DFT results

* V3NiSi4 in R3: PBE volume 12.9 Å³/atom
* Mo1 S2 Sn1 Te2 in P-6m2, no. 187, at 3 GPa: LDA volume 21.0 Å³/atom
* Ba1 O4 Ru1 Sr1 in I4mm, no. 107, -1.5% biaxial strain in the (001) plane: PBE volume 14.5 Å³/atom
* In2GaAlS6 in P-6m2: PBEsol volume 20.6 Å³/atom
* PbF2 in Fm-3m: r2SCAN volume 17.3 Å³/atom; vs experiment: volume = 17.38 Å³/atom (diffraction)
* Ge4 Hf3 Sn1 in P-43m, no. 215: PBE volume 29.4 Å³/atom
* bcc vanadium, at 5 GPa: PET-OMAD-S (machine-learned potential) volume 12.6 Å³/atom; vs experiment: V (Im-3m) at ambient pressure: volume = 13.88 Å³/atom (diffraction)
* MgCdSn2O6 in R3, at 9 GPa: MACE-MPA-0 (machine-learned potential) volume 11.8 Å³/atom